crystal & space group & system & theory & remark & result & lab value \\
\hline
tetragonal Ti$_{4}$H$_{5}$ & P$\bar{4}$2m, No. 111 & biaxially strained by -1.5% in the (001) plane & PBE & - & mean atomic volume 9.0 Å^3/atom & - \\
tetragonal BaHfS$_{3}$ & P4mm, No. 99 & - & r2SCAN & doubtful: it includes the strain energy of another functional's geometry & formation enthalpy -2.13 eV/atom & - \\
HfSnSe4 & P-4m2 & at 2 GPa & PBE & - & mean atomic volume 24.9 Å^3/atom & - \\
rhombohedral Ga$_{2}$S$_{3}$ & R$\bar{3}$c, No. 167 & - & PBE & - & mean atomic volume 18.7 Å^3/atom & Ga2S3 (Cc): volume = 21.34 Å³/atom (294 K, diffraction) \\